Computed values

RhPdNi2Ge2 in P4mm, neutral Ge vacancy (next to 4 Ni, 1 Pd and 4 Rh), 24-site supercell | HSE06 | density of states within about 0.4 eV of the Fermi energy 0.454 states/eV per atom
CrMnRh6 in P-6m2, neutral B at an interstitial site, 24-site supercell | PBEsol (remark: doubtful) | density of states within about 0.4 eV of the Fermi energy 1.116 states/eV per atom | spin polarization around the Fermi energy 17.19 % | net μ_spin per cell 6.479 μB | largest local spin magnetic moment μ_spin 2.713 μB
CuPbAsO4 in P-1, neutral O vacancy (site 1 of 4), 28-site supercell | GW (G0W0@r²SCAN) | calculated width of the largest electronic gap close to EF 3.103 eV | calculated occupied-unoccupied gap 3.103 eV
Mg2YAu in Cmcm, (001) surface, 12.0 Å film | HSE06 | density of states within about 0.2 eV of the Fermi energy 0.551 states/eV per atom
CsKMg2SbAs in Imm2 | r²SCAN | bulk modulus K 19 GPa
Al2PAs in R-3m, neutral As-on-Al antisite (next to 6 As), 32-atom cell | r²SCAN+SOC | density of states within about 0.4 eV of the Fermi energy 0.258 states/eV per atom
Cd4HgZnS6 in P3m1, neutral Cd vacancy (site 4 of 4), 36-atom cell | r²SCAN | average displacement of first-nearest-neighbor atoms away from the defect site -0.140 Å | max. displacement of host atoms 0.171 Å
Zr8Si in I4/mmm, (001) face, 6.3 Å thick film | r²SCAN | density of states within about 0.2 eV of the Fermi energy 1.095 states/eV per atom
Mg5La4Y in P4/mmm, (101) surface, 11.4 Å film | r²SCAN+SOC | density of states within about 0.2 eV of the Fermi energy 1.066 states/eV per atom
WVS3Se in P3m1, neutral interstitial Se, 36-site supercell | GAM | density of states within about 0.4 eV of the Fermi energy 0.298 states/eV per atom | spin polarization around the Fermi energy -29.25 % | net μ_spin per cell 5.117 μB | largest local spin magnetic moment μ_spin 0.873 μB
Ba2Mg4Sn3Bi in P-4m2, neutral Sn vacancy (5-fold site), 30-site supercell | r²SCAN+SOC (remark: doubtful) | density of states within about 0.4 eV of the Fermi energy 0.277 states/eV per atom
Pt2Te3 in R-3c, neutral Te vacancy, Te-rich environment, 30 atoms per supercell | HSE06 (remark: doubtful: it includes the strain energy of another functional's geometry) | defect formation enthalpy ΔHf 1.57 eV
La2GeMoO8 in I-4, neutral O vacancy (next to 1 Mo), 24-atom cell, from the pure elements | r²SCAN+rVV10 | defect formation enthalpy ΔHf 5.28 eV
Rb3NaMo2O8 in P-3m1 | DD-PBE0 | calculated width of the largest electronic gap close to EF 8.074 eV | calculated occupied-unoccupied gap 8.074 eV [observed: optical gap 4.84 eV (UV-vis-NIR diffuse reflectance edge)]
Au5Cu2 in C2/c, (001) surface, 10.9 Å film | PBEsol (remark: doubtful: the cells may differ in a second way, such as a distortion that only some of them made, so their differences needn't come from the stated change) | density of states within about 0.2 eV of the Fermi energy 0.277 states/eV per atom
SnHfSi2O7 in C2 | vdW-DF3-opt2 | calculated width of the largest electronic gap close to EF 3.056 eV | calculated occupied-unoccupied gap 3.056 eV
Ta8Ru in I4/mmm, (110) face, 13.8 Å thick film | r²SCAN+SOC | density of states within about 0.2 eV of the Fermi energy 0.959 states/eV per atom
La2NiCuSi4 in C2, substitutional As impurity at the Si site (site 4 of 4), sublattice concentration 1/16 | HSE06 | density of states within about 0.4 eV of the Fermi energy 0.229 states/eV per atom
NbMnRuIr in F-43m, (110) face, 8.7 Å thick film | LDA | density of states within about 0.2 eV of the Fermi energy 0.808 states/eV per atom | spin polarization around the Fermi energy 21.71 % | largest local spin magnetic moment μ_spin 3.515 μB
Ru2CoNiAl4 in P4/mmm | r²SCAN | density of states within about 0.4 eV of the Fermi energy 0.256 states/eV per atom
FrRb2TaTe4 in I-42m, (100) face, 8.7 Å thick film | PBEsol | electron affinity 3.45 eV
In3Ga4AsSb6 in P1, neutral Ga on the In site (site 3 of 3), 28-site supercell | HSE06 | calculated width of the largest electronic gap close to EF 0.302 eV | calculated occupied-unoccupied gap 0.302 eV
Ti3InN in C2/m, (100) surface, 13.3 Å film | PBEsol | electron work function 3.95 eV
CuAgCdSnSe4 in C2 | r²SCAN | cell volume per atom 26.2 A^3/atom
zinc-blende CdSe in F-43m, (110) face, 8.6 Å thick film | r²SCAN+rVV10 (remark: doubtful: it includes the strain energy of another functional's geometry) | specific surface energy 0.45 J/m2
2H-SnS2 in P-3m1, sheet, 1 layer | PBEsol+D3(BJ) | electron affinity 5.23 eV [observed: SnS2 (P-3m1): electron affinity 4.16 eV (single crystal, 300 K, slight surface contamination, possible band bending, XPS and IPES)]
BaAgGa3 in I4mm | PET-OMat-S (machine-learned potential) | lowest Γ-point phonon frequency excluding acoustic modes (imaginary reported as negative) 59.04 cm⁻¹
SrW2O6 in C2/m, neutral W vacancy, 27-atom cell | evGW@r²SCAN | calculated width of the largest electronic gap close to EF 6.438 eV | calculated occupied-unoccupied gap 6.438 eV
HfCu2 in P6/mmm | HSE06 (remark: doubtful: it includes the strain energy of another functional's geometry) | ΔEf -0.06 eV per atom
HfZrAg2, (110) film, about 7 Å thick, with Lu for the outermost Zr | PBEsol | electron work function 4.05 eV
LaSe2 in Immm | PET-MAD-S 1.6 (machine-learned potential) | ΔEf -1.98 eV per atom
Zr8Al4CN3 in P-3m1, Pb substituting for Al (site 2 of 2), 1 in 12 | r²SCAN | energy of substitution 0.30 eV